Calculated properties

Formula & Symmetry & System & Functional & Remark & Result & lab value \\
\hline
VMo3Se5Te3 & P3m1 & - & rVV10 & - & density of states within about 0.4 eV of the Fermi level 0.624 states/eV per atom; spin polarisation near the Fermi level 6.42 %; largest spin moment on one atom 0.840 μB & - \\
TiNb$_{2}$MoS$_{8}$ & #44 & at the lattice parameters of ZrNb$_{2}$MoS$_{8}$ & r2SCAN+D3(BJ) & - & density of states within about 0.4 eV of the Fermi level 0.637 states/eV per atom & - \\
Zr$_{10}$CrW & #2 & (001) biaxial strain, ε = +1.6% & HSE06 hybrid DFT & - & density of states within about 0.4 eV of the Fermi level 0.995 states/eV per atom & - \\
Ta$_{6}$VCrMn$_{8}$ & #139 & - & r2SCAN meta-GGA & - & density of states within about 0.4 eV of the Fermi level 0.488 states/eV per atom; shear modulus (Hill average) 123.5 GPa; Young's modulus (Hill average) 319.0 GPa; elastic constant C11 408.0 GPa; elastic constant C12 214.1 GPa; elastic constant C13 138.4 GPa & - \\
Nb12As3P & Fm-3 & on the lattice of V12As3P & DFT (PBEsol) & doubtful: the average over energy may be far from the value at the Fermi level itself, and can even change the other way & density of states within about 0.4 eV of the Fermi level 0.519 states/eV per atom & - \\
FeTi$_{2}$S$_{4}$ & #227 & - & r2SCAN meta-GGA & - & density of states within about 0.4 eV of the Fermi level 0.700 states/eV per atom; spin polarisation near the Fermi level 26.24 %; largest spin moment on one atom 2.837 μB & - \\
Ba2Cr4As4N & Pmmm & spins alternating (100) planes & SCAN+rVV10 & - & density of states within about 0.4 eV of the Fermi level 0.280 states/eV per atom; spin polarisation near the Fermi level -42.33 %; largest spin moment on one atom 3.474 μB & - \\
FeAlGe & #62 & - & DFT (PBEsol) & - & density of states within about 0.4 eV of the Fermi level 0.284 states/eV per atom; spin polarisation near the Fermi level 29.96 %; shear modulus (Hill average) 82.08 GPa; Young's modulus (Hill average) 208.8 GPa; largest spin moment on one atom 1.135 μB; energy relative to the P4/nmm structure 86.99 meV/atom & - \\
Mn$_{2}$Ga$_{5}$ & #127 & (001) biaxial strain, ε = -1.5% & HSE06 hybrid DFT & - & density of states within about 0.4 eV of the Fermi level 0.344 states/eV per atom; spin polarisation near the Fermi level -12.97 %; largest spin moment on one atom 3.659 μB & unstrained Mn2Ga5 (P4/mbm): ordered moment = 1.777 μB (for Mn, neutron diffraction) \\
Pt4Co4Si3Ge & Pm & - & HSE06 hybrid DFT & - & density of states within about 0.4 eV of the Fermi level 0.222 states/eV per atom; spin polarisation near the Fermi level 5.82 %; largest spin moment on one atom 1.658 μB & - \\
Au$_{2}$Cr$_{2}$O$_{7}$ & #12 & - & r2SCAN meta-GGA & - & density of states within about 0.4 eV of the Fermi level 0.359 states/eV per atom & - \\
CuGaO$_{2}$ & #5 & C2 site ordering & r2SCAN-L & doubtful: the average over energy may be far from the value at the Fermi level itself, and can even change the other way & density of states within about 0.4 eV of the Fermi level 0.321 states/eV per atom & - \\
MgCu5S5Se & P3m1 & +0.75% biaxial strain in the (0001) plane & HSE06 hybrid DFT & - & density of states within about 0.4 eV of the Fermi level 0.517 states/eV per atom & - \\
Zr3As4 & I-43d & -2.4% uniaxial strain along [001] & rSCAN & - & density of states within about 0.4 eV of the Fermi level 0.220 states/eV per atom & - \\
La₂Mn₄Sn₄Y & Immm & at 6 GPa & DFT (PBEsol) & not the ground state & density of states within about 0.4 eV of the Fermi level 0.982 states/eV per atom; spin polarisation near the Fermi level -24.31 %; largest spin moment on one atom 2.826 μB & - \\
ScNb$_{2}$O$_{6}$ & #4 & -1% axial strain in the [100] direction & r2SCAN meta-GGA & - & density of states within about 0.4 eV of the Fermi level 0.377 states/eV per atom; energy relative to the unstrained cell 0.643 meV/atom; uniaxial stress, positive in tension -1.537 GPa & - \\